Computed values

| compound | space group | system | theory | remark | result | experiment |
|---|---|---|---|---|---|---|
| Ga3Al3AsP5 | P1, No. 1 | +4.5% shear deformation between [100] and [001] | GGA-PBE | - | ΔE vs. the undeformed cell 8.073 meV per atom; shear stress τ 2.708 GPa | - |
| ordered Ga1.5Al1.5N2As | Pmm2, No. 25 | - | PET-OMat-S (machine-learned potential) | - | Debye temperature from elastic constants 478.6 K | - |
| Hf2TiO6 (hafnium titanium oxide) | P-3m1, No. 164 | in the Hf2ZrO6 lattice | r2SCAN meta-GGA | - | mean distance to the closest neighbouring atom 2.151 Å; avg. NN distance at the Ti site (8 neighbors) 2.147 Å | - |
| NaLiI6O16 | P-4 | +1.6% biaxial strain in the (100) plane, other dimensions held | GGA-PBE | doubtful | direction-averaged hole mass mh (harmonic mean) 3.270 m_e | - |
| BaMo2As2 (barium molybdenum arsenide) | I4/mmm, No. 139 | - | GGA-PBE | doubtful: the cell is unstable against strain in DFT | C11 95.82 GPa; C12 118.9 GPa; C13 54.51 GPa; C33 116.1 GPa; C44 31.43 GPa | - |
| Nb2TiVSe8 (niobium titanium vanadium selenide) | C2/m, No. 12 | +0.75% (001) biaxial strain | MACE-MPA-0 (machine-learned potential) | - | V/N 21.7 Å³/atom | - |
| Au-Ag-In compound Au2AgIn | Pmm2, No. 25 | - | GGA-PBE | - | density of states N(E) averaged over approximately EF ± 0.2 eV 0.265 states/eV per atom; mean magnitude of the group velocity on the Fermi surface 11.29 10⁵ m/s | - |
| SnBiSbSe4 | - | two-dimensional structure | HSE06@PBE | - | calculated bandgap energy 0.79 eV | - |
| ordered Mo0.5W0.5N | P-6, No. 174 | - | r2SCAN meta-GGA | - | density ρ 11.71 g cm⁻³; mean distance to the closest neighbouring atom 2.031 Å; a-axis length 5.125 Å; length of lattice vector c 5.757 Å; average Mo-site bond length (first coordination sphere) 2.130 Å | - |
| Ca-Li compound CaLi2 | I4/mmm, No. 139 | - | PET-OMAD-S (machine-learned potential) | - | enthalpy of formation 0.01 eV per atom | CaLi2 (P63/mmc): formation enthalpy = -8.1 kJ/mol (by solution calorimetry) |
| LaPt2Si (lanthanum platinum silicide) | R-3m, No. 166 | ε_[11-20] = +2%, uniaxial | GGA-PBEsol | - | V/N 20.0 Å³/atom | - |
| CsCl-type LaHg | Pm-3m, No. 221 | - | revPBE+D3(BJ) | - | C44 31.04 GPa; Poisson's ratio (Voigt–Reuss–Hill average) 0.355; aggregate compressional wave velocity VP 2.802 km/s; transverse wave speed cT in a polycrystalline solid 1.327 km/s; Debye temperature from elastic constants 145.3 K | - |
| carbon | - | two-dimensional structure, ε = +3% along the shortest lattice translation, zero transverse strain | PET-MAD-S 1.6 (machine-learned potential) | - | ΔE vs. the undeformed cell 20.72 meV per atom; uniaxial stress as force per unit width (positive for tension) 8.252 N/m | - |
| KLaZr2O6 | Amm2 | - | PBE0 | - | calculated bandgap energy 5.56 eV | - |
| Na-In-Hg-Pb compound Na8InHg3Pb4 | P-6m2, No. 187 | - | r2SCAN meta-GGA | - | density of states N(E) averaged over approximately EF ± 0.4 eV 0.262 states/eV per atom | - |
| ordered Ga0.5Al0.5As0.5Sb0.5 | P3m1, No. 156 | - | PET-MAD-S 1.6 (machine-learned potential) | without LO-TO splitting | highest-frequency Γ mode without LO–TO splitting 356 cm^-1 | - |
| CsAgMoS4 (cesium silver molybdenum sulfide) | F-43m, No. 216 | - | GGA-PBEsol | - | V/N 42.6 Å³/atom | - |
| In5GaSbBi5 | Pmm2, No. 25 | ε_[010] = -1%, uniaxial | PBE+D3(BJ) | - | density of states N(E) averaged over approximately EF ± 0.4 eV 0.348 states/eV per atom; ΔE vs. the undeformed cell 0.472 meV per atom; longitudinal stress in uniaxial tension (+) or compression (−) -0.495 GPa | - |
| Zn2Cr3MnO8 (zinc chromium manganese oxide) | C2/m, No. 12 | - | PBE+U | - | a-axis length 10.31 Å; lattice parameter b 6.044 Å; length of lattice vector c 6.083 Å; β angle of the conventional unit cell 126.1 deg | - |
| PbGe2SiO8 | C2 | +0.5% uniaxial strain along [100] | SevenNet-l3i5 (machine-learned potential) | - | V/N 16.5 Å³/atom | - |
| Mg2TlIn | F-43m | - | r2SCAN meta-GGA | doubtful | mean magnitude of the group velocity on the Fermi surface 9.978 10⁵ m/s | - |
| HfZrS2Se2 | P-3m1 | -1% biaxial strain in the (0001) plane | HSEsol | doubtful: the step to a band edge, which was taken from another method's bands, may not hold here | calculated Eg (direct) 1.628 eV | - |
| GST124 | - | two-dimensional structure, +1.5% in-plane biaxial strain | GGA-PBEsol | - | calculated Eg (direct) 0.471 eV | - |
| W4PtSi7 (tungsten platinum silicide) | Amm2, No. 38 | external pressure of 4 GPa | DFT-LDA | - | density of states N(E) averaged over approximately EF ± 0.4 eV 0.430 states/eV per atom | - |